Computed values

1. monoclinic Au₂HgGeTe₂S₂ (space group C2, #5): r2SCAN formation energy -0.1 eV/atom
2. orthorhombic Sc₄Sb₃Se (space group Cmmm, #65): PBEsol formation energy -1.1 eV/atom
3. orthorhombic Co₅PdGe₃ (space group Amm2, #38): MACE-MPA-0 (machine-learned potential) formation energy -0.1 eV/atom
4. KLiTlAs (space group R3m): PBEsol+D3(BJ) formation energy -0.4 eV/atom
5. monoclinic In₄AsSb₃ (space group Pc, #7): PBEsol formation energy -0.1 eV/atom
6. orthorhombic HgGe₂SnTe₄ (space group Cmmm, #65): PET-OMat-S (machine-learned potential) formation energy -0.1 eV/atom
7. NbNi3 (space group P21/m): SevenNet-0 (machine-learned potential) formation energy -0.3 eV/atom [observed: NbNi3 (Pmmn): formation enthalpy = -127.2 kJ/mol (powder, calorimetry)]
8. Cs2TiWN4 (space group I-4): r2SCAN formation energy -1.0 eV/atom
9. triclinic C₆H₄F₄Br₂N₂ (space group P-1, #2): r2SCAN+rVV10 (remark: doubtful: it includes the strain energy of another functional's geometry) formation energy -0.5 eV/atom
10. monoclinic Ga₂ClBr₅ (space group Pm, #6): PET-OMat-S+D3(BJ) (machine-learned potential) formation energy -1.0 eV/atom
11. ZnAs2 (space group P-3m1): PET-OMat-S (machine-learned potential) formation energy 0.1 eV/atom [observed: ZnAs2 (P21/c): formation enthalpy = -10 kcal/mol (298 K)]
12. Ba3Ga2O6 (space group I4/mmm): PBEsol formation energy -2.4 eV/atom
13. triclinic BaAg₂SnSe₃Te (space group P1, #1): HSE06 formation energy -0.8 eV/atom
14. half-Heusler ErNiBi: r2SCAN formation energy -0.8 eV/atom
15. BaPb3S4 (space group Cmmm): PBEsol formation energy -0.9 eV/atom
16. rhombohedral CdZn₅Ga₄ (space group R-3m, #166): PBEsol formation energy 0.0 eV/atom